Compound  Symmetry  System  Theory  Result  lab value
bismuth pyrotitanate  P3_2  -  DFT (r2SCAN)  calculated band gap 2.96 eV  Bi2Ti2O7 (pyrochlore, Fd-3m): band gap 2.8 eV (approximate)
MnFe (310)  Pm-3m  -  DFT (r2SCAN)  work function 3.86 eV  -
Re3Ru2OsB9  R3m  -  r²SCAN, with independent particles  film's extinction coefficient k at 248 nm 2.36; film's refractive index n at 248 nm 2.89  -
Th3As4  I-43d  carriers: holes  full matrix elements in PBEsol, on HSE06's bands  hole mobility from full matrix elements 140 cm²/(V s)  -
Sc2InSe4  Cmcm  -  DFT (r2SCAN)  net moment 0.00 μB per atom  -
CaNiO2  R-3m  -  r²SCAN, at 300 K with vibrations  volume at 300 K with vibrations by r2SCAN 11.20 Å³ per atom  -
InAl3Sb4  I-42m  temperature: 600, bands: hse06, carriers: electrons, doping: 19  perturbation theory (r²SCAN)  electronic permittivity, as AMSET was given it 11.1  -
IrB  F-43m  -  r²SCAN+rVV10  density 13.14 g/cm³; energy above competing phases 291 meV/atom; cohesive energy 6.89 eV/atom  -
Ba2ZnSbO6  Fm-3m  -  r²SCAN+rVV10  energy of formation -2.24 eV per atom  -
Ba4HfTi3O12  I4mm  -  hybrid DFT (HSE06)  net moment 0.00 μB per atom  -
W5MoTe12  P-62m  temperature: 900, bands: hse06, carriers: electrons, doping: 19  AMSET without the carriers' screening of phonons (r²SCAN's bands fitted to HSE06's, with spin-orbit coupling)  mobility of electrons at 900 K by AMSET 83 cm²/(V s); mobility of electrons at 900 K by AMSET along the second-best axis 100 cm²/(V s); share of polar phonons in the pure crystal's scattering of electrons at 900 K 69 %; rate at which polar phonons scatter electrons in the pure crystal at 900 K 19.5 per ps; mobility with 10¹⁹ electrons per cm³ at 900 K by AMSET 48 cm²/(V s); conductivity with 10¹⁹ electrons per cm³ at 900 K by AMSET 77 S/cm  -
LuHf3Be4Ge3Si  P-6m2  -  DFT (PBEsol)  resistivity at 300 K of a square wire 8 nm wide 35.5 μΩ cm  -
molybdic oxide  I4/m  -  r²SCAN+U  volume 13.2 Å³ per atom  MoO3 (Pnma): volume 12.69 Å³/atom (diffraction)
MgVO3  R3c  -  DFT (r2SCAN)  energy of formation -2.76 eV per atom  -
MgZn7Pd2O10  P-4m2  -  DFT (r2SCAN)  calculated least direct gap 0.90 eV  -
TlBa2NbO6 (311)  Fm-3m  -  DFT (r2SCAN)  surface energy 1.02 J/m²  -